Formula, Symmetry, Functional, Result, experiment
TaS2, Pa-3, rev-vdW-DF2, E_form -0.80 eV/atom, "TaS2 (P63/mmc): formation enthalpy -354 kJ/mol (powder, Kubaschewski's thermochemical tables)"
trigonal FeSb2O6, "P312, No. 149", r2SCAN meta-GGA, mass density 6.428 g/cc; ⟨dNN⟩ 2.014 angstrom, -